Computed values

bixbyite In2O3 (Ia-3), -1.2% biaxial strain in the (001) plane by r²SCAN -> V/N 12.9 Å3/atom; vs experimental value: unstrained In2O3 (Ia-3): volume 12.94 Å³/atom (diffraction)
ScZn2 (P6/mmm, hexagonal), (0001) biaxial strain, ε_∥ = -3%, ε_⊥ = 0 by r²SCAN -> lowest zone-center optical phonon frequency (negative if imaginary) 121.6 1/cm
Y2Ge2O7 (C2/m, monoclinic) by LDA (remark: doubtful: it includes the strain energy of another functional's geometry) -> ΔE_f -2.92 eV per atom
SrCaNI (P-6m2, hexagonal) by PBEsol+D3(BJ) -> lowest zone-center optical phonon frequency (negative if imaginary) 54.81 1/cm
V2MoFe (F-43m, cubic) by GGA-PBEsol -> theoretical bandgap energy 0.00 eV
Ba5AsP7 (Cm, monoclinic) by r2SCAN+D4 -> effective mass of electrons 0.47 mₑ
Sr2AgAuO4 (C2/m), +1% biaxial strain in the (100) plane, other dimensions held by r²SCAN (remark: without LO-TO splitting) -> highest phonon wavenumber at q = 0 (without LO–TO splitting) 545 1/cm
wurtz-stannite Cu2CdSiS4, under uniaxial strain of +1.5% in the [010] direction, other dimensions fixed by GGA-PBEsol (remark: doubtful) -> static dielectric constant κ 10.2
AlInN2 (P-4m2, tetragonal) by r²SCAN -> static dielectric constant κ 10.1
Mg6ZnGa (Pm-3, cubic) by r²SCAN -> ΔE_f -0.02 eV per atom
MgAgAuGeS4 (I-4, tetragonal) by SG4 -> effective mass of electrons 0.14 mₑ
NiSc (Cmcm, orthorhombic) by SevenNet-l3i5 (machine-learned potential) -> V/N 16.7 Å3/atom; vs experimental value: NiSc (Pm-3m): volume 15.94 Å³/atom (diffraction)
Bi2CrAlO6 (R3) by r²SCAN -> V/N 11.5 Å3/atom
Ca3GaAsO3 (P63/mmc, hexagonal) by GGA-PBEsol -> effective mass of electrons 0.15 mₑ
AsOF (P21, monoclinic) by HSE06+D3(BJ) -> lowest zone-center optical phonon frequency (negative if imaginary) 65.55 1/cm
K2In2PbSn (P4mm, tetragonal) by MACE-MPA-0 (machine-learned potential) -> Γ-point frequency of the computational cell's topmost phonon branch 114.5 1/cm
V2O5 (P-1, triclinic) by rVV10 -> V/N 13.2 Å3/atom; vs experimental value: V2O5 (Pmmn): volume 12.91 Å³/atom (diffraction)
HfSiO4 (I-4m2) by DD-PBE0 -> theoretical bandgap energy 6.56 eV; vs experimental value: HfSiO4 (amorphous): band gap 6.0 eV
WPt2 (Immm, orthorhombic), under biaxial strain of +1% in the (001) plane by HSE12 (remark: without LO-TO splitting) -> highest phonon wavenumber at q = 0 (without LO–TO splitting) 197 1/cm
3R-CuAlO2, under biaxial strain of -1% in the (11-20) plane by rigid-ion Morse (force field) -> strain energy E_s 3.474 meV/atom, average in-plane stress (σ_xx + σ_yy)/2 (tensile > 0) -5.790 GPa
ScNbMoGa (P4mm, tetragonal) by GGA-PBEsol -> lowest zone-center optical phonon frequency (negative if imaginary) 128.1 1/cm
In3B2AsSb4 (R3m, rhombohedral) by PET-OMAD-S (machine-learned potential) (remark: doubtful: the cell isn't fully relaxed) -> arithmetic mean of the Voigt and Reuss shear moduli 9.85 GPa, Hill-averaged Young's modulus 27.91 GPa, single-crystal elastic constant C11 75.14 GPa, single-crystal elastic constant C12 37.77 GPa, single-crystal elastic constant C13 40.14 GPa, single-crystal elastic constant C33 128.4 GPa
CoMn3B2 (Fmm2, orthorhombic) by PBEsol+DMFT -> largest screened d-shell local moment in the paramagnetic phase 1.515 μB, largest instantaneous d-electron local moment 2.430 μB, mass enhancement m*/m 2.393
Al3BP3Sb (Pmm2, orthorhombic) by LDA -> V/N 19.4 Å3/atom
BaCF (C2/m, monoclinic), under biaxial strain of +2.4% in the (001) plane by WC -> theoretical E_g (direct) 3.293 eV
MgCd5S2Te4 (P3m1, trigonal), at 1.5 GPa by HSE06 -> lowest zone-center optical phonon frequency (negative if imaginary) 19.50 1/cm
CaZnGa (P63/mmc, hexagonal), at 0.5 GPa by HSE06 -> lowest zone-center optical phonon frequency (negative if imaginary) 43.32 1/cm
Fe3CoMn2 (P4/mmm, tetragonal) by PBEsol+SOC (remark: doubtful) -> theoretical bandgap energy 0.00 eV
Mo4WRu3 (I4/mmm, tetragonal) by r²SCAN -> theoretical bandgap energy 0.00 eV
Sr2Hf2ZrO8 (C2/m, monoclinic) by mBJ -> effective mass of electrons 1.44 mₑ
pyrite-type PtP2 (Pa-3, cubic) by GGA-PBEsol -> Poisson's ratio (Voigt–Reuss–Hill average) 0.237, isotropic aggregate V_P 6.272 km/s, shear sound speed (polycrystalline) 3.680 km/s, elastic Debye temperature θ_D 488.4 K
Mg2SiO4 (I-42d, tetragonal) by PET-OMat-S (machine-learned potential) -> directionally averaged lattice thermal conductivity κ_L at 300 K 11.63 W m-1 K-1, lattice thermal conductivity perpendicular to the c axis at 300 K 11.04 W m-1 K-1, c-axis lattice thermal conductivity at 300 K 12.79 W m-1 K-1, mean phonon thermal conductivity κ_ph at 300 K, excluding phonon-isotope scattering 11.77 W m-1 K-1; vs experimental value: Mg2SiO4 (Pnma): thermal conductivity 0.034 W/(cm K), or 3.4 W/(m K) (ceramic, 298 K, sintered, bulk density 2.8 g/cm3); Mg2SiO4 (forsterite, Pnma): thermal conductivity 3.3 W/(m K) (ceramic), thermal conductivity 0.034 W/(cm K) (ceramic)